With PBEsol, we obtain for hexagonal AgAsBa in P6$_{3}$/mmc a mean atomic volume of 26.9 A^3/atom. In experiments on it, the volume is 27.32 Å³/atom (diffraction).
Calculations on orthorhombic ordered SnZr$_{0.5}$Ti$_{0.5}$O$_{3}$ in Amm2 (-0.75% biaxial strain in the (001) plane) with PBE yield a mean atomic volume of 14.1 A^3/atom.
Calculations on orthorhombic CHfN$_{4}$Nb$_{3}$Zr in Imm2 (-3% biaxial strain in the (001) plane) with PBE yield a mean atomic volume of 11.1 A^3/atom.
Calculations on tetragonal CeKO$_{4}$Ti in P4/nmm with MACE-MPA-0 (machine-learned potential) yield a mean atomic volume of 14.5 A^3/atom.
Calculations on cubic CuInIr$_{4}$O$_{8}$ in F-43m with MACE-MPA-0 (machine-learned potential) yield a mean atomic volume of 12.4 A^3/atom.
With PBE, we obtain for CuGaO2 in R3m a mean atomic volume of 12.6 A^3/atom. Measurements on CuGaO2 (R-3m) find a volume of 11.32 Å³/atom (diffraction).
Calculations on Ga2Al2SbAs3 in Cm with PBE+D3(BJ) yield a mean atomic volume of 24.7 A^3/atom.
Calculations on monoclinic ordered Ta$_{0.75}$Nb$_{0.25}$C in C2/m (+1% biaxial strain in the (001) plane) with PET-OMAD-S (machine-learned potential) yield a mean atomic volume of 11.1 A^3/atom.
Calculations on monoclinic ordered Hf$_{0.5}$Ti$_{0.5}$NiSi$_{2}$ in Pm (-1% uniaxial strain along [100]) with MACE-MPA-0 (machine-learned potential) yield a mean atomic volume of 14.2 A^3/atom.
Calculations on monoclinic HfNiRu$_{2}$Si$_{4}$ in Pm with PET-OMat-S (machine-learned potential) yield a mean atomic volume of 14.5 A^3/atom.
Calculations on orthorhombic ordered In$_{0.75}$Ga$_{0.25}$Sb$_{0.25}$As$_{0.75}$ in Pmm2 (+1% biaxial strain in the (001) plane) with r²SCAN yield a mean atomic volume of 28.9 A^3/atom.
Calculations on trigonal CIn$_{2}$O in P3m1 with SevenNet-l3i5 (machine-learned potential) yield a mean atomic volume of 16.8 A^3/atom.